Crystal; Symmetry; System; Functional; Result; observed
AgSbTe; C2/m; -; r2SCAN; "density 6.69 g/cm³; energy above competing phases 46 meV/atom; cohesive energy 2.60 eV/atom; states at Fermi level 0.20 per eV per atom"; -
ordered Ba0.5Ca0.5O2; No. 12; -; r2SCAN+rVV10; net magnetic moment 0.00 μB per atom; -
Y3Pd2Ag3; No. 63; -; r2SCAN+rVV10; bulk modulus 91 GPa; -
ZrV5C6; C2/m; -; r2SCAN; net magnetic moment 0.00 μB per atom; -
Ba6Hf5S16; No. 139; -; r2SCAN+rVV10; calculated least direct gap 1.24 eV; -
TlAsSe3; R3m; -; HSE06; calculated band gap 0.60 eV; -
ordered Ta0.5Nb0.5S2; No. 6; (001) slab; vdW-DF3-opt2; surface energy 0.21 J/m²; -
Na6GaAs3; No. 2; -; r2SCAN+rVV10; volume 24.0 Å³ per atom; -
La4ON2; R-3m; -; r2SCAN+rVV10; formation energy -1.83 eV per atom; -
Ba3V2O7; I4/mmm; -; HSE06; "largest atomic moment 0.75 μB; magnetisation 0.00 T; lead of parallel spins over the best other order -44 meV per magnetic atom"; -
NaGaTe2; No. 140; -; r2SCANh; net magnetic moment 0.00 μB per atom; -
BaRu4Sn6; No. 121; -; r2SCAN; "shear modulus 60 GPa; Young's modulus 152 GPa"; -
Fe3PtN; Pm-3m; (111) surface; r2SCAN; work function 5.30 eV; -
Fe5Pd; No. 65; (061) slab; r2SCAN; work function 4.09 eV; -
skutterudite RhSb3; -; -; OFR2; volume 24.8 Å³ per atom; volume 24.59 Å³/atom (diffraction)
Zr3S; P42/n; (101) surface; r2SCAN+rVV10; work function 3.42 eV; -